Simulation summary

formula & symmetry & case & method & mean atomic volume [Å³/atom] & measured \\
\hline
Ge$_{4}$SSeSn$_{4}$Te$_{6}$ & Pm & +2% equibiaxial strain in (001) & DFT (PBEsol) & 27.3 & - \\
Al$_{2}$B$_{6}$Cd & P6/mmm & - & PET-OMAD-S (machine-learned potential) & 9.4 & - \\
strontium zinc oxide & R$\bar{3}$m & -1% equibiaxial strain in (10$\bar{1}$0) & vdW-DF2 & 20.0 & unstrained SrZnO2 (Pnma): volume = 13.90 Å³/atom (diffraction) \\
Ni$_{5}$Rh$_{4}$Ru & P3m1 & - & PET-OMat-S (machine-learned potential) & 12.7 & - \\
tungsten & Cccm & - & PET-MAD-S 1.6 (machine-learned potential) & 16.3 & W (Im-3m): volume = 15.85 Å³/atom (diffraction) \\
tantalum dioxide & Fmm2 & - & rVV10 & 12.8 & TaO2 (I41/a): volume = 11.31 Å³/atom (diffraction) \\
C$_{3}$H$_{3}$N$_{7}$O$_{3}$ & P$\bar{1}$ & - & r²SCAN+D3(BJ) & 10.7 & volume = 10.86 Å³/atom (150 K, diffraction) \\
perovskite potassium zinc fluoride & - & - & DFT (PBEsol) & 13.4 & volume = 13.29 Å³/atom (diffraction) \\
Hf5Ge3 & P63/mcm & at 16 GPa & PET-OMat-S (machine-learned potential) & 17.3 & - \\
Ir$_{3}$Mo & P6$_{3}$/mmc & uniaxial strain ∥ [1$\bar{1}$00]: -1.5% & PET-OMAD-S (machine-learned potential) & 14.1 & unstrained Ir3Mo (P63/mmc): volume = 14.29 Å³/atom (diffraction) \\
body-centered cubic silver & - & - & r2SCAN meta-GGA & 17.5 & Ag (Fm-3m): volume = 17.06 Å³/atom (diffraction) \\
MoS$_{4}$Tl$_{4}$ & P$\bar{4}$3m & - & DFT (PBEsol) & 26.7 & - \\